Formula	Functional	Calculated lowest direct band-gap energy E$_{dir}$ [eV]	experiment
anatase hafnium(IV) oxide	GW (G₀W₀@PBE)	6.670	HfO2 (monoclinic, P21/c): smallest direct gap 5.61 eV (powder, 300 K, diffuse reflectance)